Simulation summary

Q: What does LDA give for a film with its surfaces parallel to the (001) planes of KO₄Cl (thickness ≈ 7 Å)?
A: The IP is 7.5 eV.

Task: estimate the WC result for the (110) surface of ZnTe (thickness t = 13.1 Å).
Answer: IP 5.2 eV
In the lab, it shows an ionisation energy of 5.76 eV ((110) face).